Q: What does SevenNet-l3i5 (machine-learned potential) give for Ba2CaRu3O9 (R-3m)?
A: The bulk modulus K is 106 GPa.

Task: estimate the PBEsol result for ordered Ga0.625Al0.375P (Amm2) (remark: doubtful).
Answer: electron band mass 0.36 m_e

Task: estimate the PBEsol result for Co2CuIn2 (I4/mmm).
Answer: cell volume per atom 14.6 Å³ per atom

Q: What does TASK give for PdAu3Sn6 (P3m1) (remark: doubtful: the average over energy may be far from the value at the Fermi level itself, and can even change the other way)?
A: The density of electronic states g(E) within roughly 0.2 eV on either side of the Fermi level is 0.361 states/eV per atom.

Q: What does r²SCAN give for Cu2HgSnSe2S2 (Fmm2) (+0.8% biaxial strain in the (001) plane)?
A: The lattice parameter along the a axis is 8.153 Å, the cell length b is 8.164 Å, the unit-cell parameter c is 11.11 Å, the theoretical density is 6.006 g cm⁻³, the avg. NN distance r_NN is 2.397 Å and the shortest Cu nearest-neighbour distance is 2.306 Å.

Task: estimate the vdW-DF2 result for ZrRuCoMg (F-43m) (remark: doubtful: it includes the strain energy of another functional's geometry).
Answer: heat of formation -0.27 eV per atom

Q: What does PBEsol give for Ag3Au3In2 (C2) (remark: doubtful)?
A: The density of electronic states g(E) within roughly 0.4 eV on either side of the Fermi level is 0.315 states/eV per atom.

Task: estimate the revTPSS result for Sr2LuSbO6 (C2/m) (remark: doubtful: it includes the strain energy of another functional's geometry).
Answer: heat of formation -2.79 eV per atom

Q: What does r²SCAN give for Ni2AgCu2Al5 (C2/m) (+2.4% biaxial strain in the (010) plane) (remark: doubtful)?
A: The strain energy is 11.52 meV/atom.

Task: estimate the PBEsol result for InAl3P3Sb (Pmm2) (+1% uniaxial strain along [001]).
Answer: strain energy 0.478 meV/atom and applied uniaxial stress (σ > 0 for tension) 0.665 GPa

Task: estimate the PBEsol result for HfPdMn (I4mm).
Answer: lattice parameter along the a axis 3.237 Å, unit-cell parameter c 9.193 Å, theoretical density 11.72 g cm⁻³ and avg. NN distance r_NN 2.737 Å

Q: What does PET-OMat-S (machine-learned potential) give for Mg4Pd3Cd (R-3m) (on the lattice of Mg4Pd3Zn)?
A: The single-crystal elastic constant C44 is 26.03 GPa, the Poisson's ratio from the Hill-averaged bulk and shear moduli is 0.365, the longitudinal sound speed in the polycrystalline material is 4.510 km/s, the isotropic aggregate V_S is 2.081 km/s and the θ_D from elastic constants is 273.9 K.

Q: What does r²SCAN give for TaTiMo5Pd (Immm)?
A: The calculated band gap is 0.00 eV.

Task: estimate the r²SCAN result for CuFeBi (P4/nmm).
Answer: lowest optical phonon frequency at Γ (imaginary shown as negative) 65.39 cm-1

Q: What does PET-MAD-S 1.6 (machine-learned potential) give for MgHg2STe2 (P3m1) (remark: without LO-TO splitting)?
A: The highest phonon wavenumber at q = 0 (without LO–TO splitting) is 265 cm-1.

Task: estimate the r²SCAN result for PdNi2Si4 (R-3m).
Answer: heat of formation -0.42 eV per atom

Task: estimate the r²SCAN result for LaPt3Ge (P4mm).
Answer: lowest optical phonon frequency at Γ (imaginary shown as negative) 58.11 cm-1

Task: estimate the r²SCAN result for Ba4Hf3O10 (I4/mmm) (-2% uniaxial strain along [001]) (remark: doubtful).
Answer: harmonic mean of the directional hole effective masses 1.487 m_e

Task: estimate the r²SCAN result for RbCaSbCl6 (P312).
Answer: cell volume per atom 33.9 Å³ per atom

Task: estimate the HSE06 result for ZnMoO4 (P2/c).
Answer: lattice parameter along the a axis 4.705 Å, cell length b 5.768 Å, unit-cell parameter c 4.870 Å, theoretical density 5.662 g cm⁻³, avg. NN distance r_NN 1.841 Å and lattice parameter β (conventional cell) 90.40 °
In the lab, it shows a = 4.699, b = 5.749, c = 4.904 Å (powder X-ray diffraction, on the paper's own axes). In the lab, ZnMoO4 (P-1) shows a density of 4.34 g/cm³.

Task: estimate the PET-MAD-S 1.6 (machine-learned potential) result for Ta3MoC4 (R-3m).
Answer: single-crystal elastic constant C44 209.5 GPa, Poisson's ratio from the Hill-averaged bulk and shear moduli 0.275, longitudinal sound speed in the polycrystalline material 5.878 km/s, isotropic aggregate V_S 3.275 km/s and θ_D from elastic constants 489.5 K

Task: estimate the PBEsol result for Cs2NaP (P63/mmc).
Answer: harmonic mean of the directional hole effective masses 2.256 m_e, G_Hill 5.75 GPa, Young's modulus (Voigt–Reuss–Hill average) 14.09 GPa, single-crystal elastic constant C11 29.15 GPa and single-crystal elastic constant C12 10.30 GPa

Q: What does r²SCAN give for NiTe2 (P63/mmc)?
A: The calculated band gap is 0.00 eV.
When NiTe2 (P-3m1) is measured, the band gap is 0 eV (a metal, no gap).

Task: estimate the PBEsol result for Ti2MoGe6 (C222).
Answer: θ_D from elastic constants 507.9 K